Calculated properties

Crystal, Space group, System, measured, Theory, Remark, Result
Ag2AcScSe4, "P2/m, No. 10", -, -, r2SCAN, -, volumetric mass density 6.598 g/cm³; average nearest-neighbor distance 2.820 Å; unit-cell parameter a 7.059 Å; cell length b 4.218 Å; c 7.460 Å; lattice angle β of the conventional cell 114.4 °
AuGa5Te8, "P-42m, No. 111", -, -, PBEsol+D3(BJ), -, calculated Eg^dir 0.232 eV
HfAlSi, "Fdd2, No. 43", -, -, PET-OMAD-S (machine-learned potential), -, K0 119 GPa
ZrMoSe3Te, "P3m1, No. 156", -1% isotropic strain within the (0001) plane, -, HSE03, -, calculated bandgap 0.00 eV
CZTS, "I-42m, No. 121", uniaxially strained by +2.25% along [100], "unstrained Cu2ZnSnS4 (I-4): volume = 20.02 Å³/atom (293 K, diffraction)", PBEsol, -, volume per atom 19.5 Å3/atom
Ca2PdSn, P4/mmm, -, -, HSE06, doubtful: it includes the strain energy of another functional's geometry, E_f -0.69 eV per atom
HfAg5, P4/mmm, +2% biaxial strain in the (001) plane, -, r2SCAN, doubtful, strain energy 3.413 meV/atom
In2PbGeTe2, Cm, +3% biaxial strain in the (001) plane, -, LDA, -, strain energy 12.38 meV/atom; mean in-plane normal stress in the tension-positive convention 1.915 GPa